Computed values

According to GGA-PBEsol, the (0001) hexagonal Co surface (space group P6/mmm, hexagonal) (10.4-Å-thick slab) has an electron work function of 4.27 eV. As measured, Co (hcp, P63/mmc) has a work function of 5.1 eV ((0001) face, 300 K, photoemission).

At the SevenNet-0 (machine-learned potential) level, orthorhombic Ti₃MoCo₂Ge₃ (space group Amm2, orthorhombic) shows a modulus of rigidity (Hill average) of 34.36 GPa, a Hill-averaged Young's modulus of 96.11 GPa, a highest zone-center phonon frequency of the computed cell of 280.7 cm-1, a Poisson's ratio νH in the Hill approximation of 0.398, a longitudinal sound speed in the polycrystalline material of 5.276 km s⁻¹ and a polycrystalline transverse sound velocity of 2.168 km s⁻¹.

According to r²SCAN, Y2HfN3 (space group I4/mmm) has a mean density of states in a window of roughly ±0.2 eV centred on EF of 0.178 states/eV per atom.

According to GGA-PBEsol, the (001) orthorhombic ordered Ge₀.₂₅Si₀.₇₅ surface (space group Pmmn, orthorhombic) (hydrogen-terminated film, 5.5 Å thick) has an ionisation energy of 5.28 eV.

According to GGA-PBEsol, Ca_Eu in orthorhombic EuNiSi₂ (space group Cmcm, orthorhombic) (1 out of 8) (remark: not the ground state) has a lattice parameter a of 4.076 angstrom, a lattice parameter b of 16.34 angstrom, a cell parameter along the c axis of 3.983 angstrom, a mean dopant-site bond length (CN = 15) of 3.119 angstrom and an atomic volume change ΔΩ/Ω0 of -0.164 %.

According to HISS, a (100) film of Sc2PdSi2 (about 13 Å thick (on the ordered crystal's own axes)) has a mean density of states in a window of roughly ±0.2 eV centred on EF of 0.447 states/eV per atom.

According to revTPSS, orthorhombic NbV₂Ir₅ (space group Amm2, orthorhombic) has a mean density of states in a window of roughly ±0.4 eV centred on EF of 0.804 states/eV per atom.

At the r²SCAN level, a vanadium atom occupying an Ir lattice site in rhombohedral Ca₄IrO₆ (space group R3̄c, rhombohedral) (1 out of 4) shows a lattice parameter a of 9.278 angstrom, a cell parameter along the c axis of 11.16 angstrom, a mean dopant-site bond length (CN = 6) of 1.896 angstrom and an atomic volume change ΔΩ/Ω0 of -0.754 %.

According to PET-MAD-S 1.6 (machine-learned potential), orthorhombic ordered Mg₀.₂₅Zn₀.₂₅Hg₀.₅S₀.₂₅Te₀.₇₅ (space group Amm2, orthorhombic) has a modulus of rigidity (Hill average) of 14.89 GPa, a Hill-averaged Young's modulus of 39.89 GPa, a highest zone-center phonon frequency of the computed cell of 291.6 cm-1, an alloy formation enthalpy from the Amm2 parent compounds MgZn₃STe₃ and MgHg₃STe₃ of 16.90 meV per atom, a Poisson's ratio νH in the Hill approximation of 0.340 and a longitudinal sound speed in the polycrystalline material of 3.163 km s⁻¹.

According to r2SCAN+D3(BJ), neutral V_Ga (site 5 of 6) in triclinic ordered In₀.₂₅Ga₀.₇₅Te₀.₂₅Se₀.₇₅ (space group P1, triclinic) (32-atom simulation cell, with respect to the elemental phases) (remark: doubtful) has a defect formation enthalpy ΔHf of 2.46 eV.

According to DFT-LDA, neutral Zn_Cd in monoclinic CdSnZnO₃ (space group P2₁/m, monoclinic) (24-atom simulation cell, with respect to the elemental phases) (remark: doubtful: it includes the strain energy of another functional's geometry) has a defect formation enthalpy ΔHf of -0.03 eV.

At the GW (G0W0@r2SCAN) level, neutral V_H in trigonal NaLiSiH₆ (space group P312, trigonal) (supercell of 72 atoms) shows a calculated widest gap in the density of states around EF of 2.544 eV and a calculated E_LUMO − E_HOMO of 1.944 eV.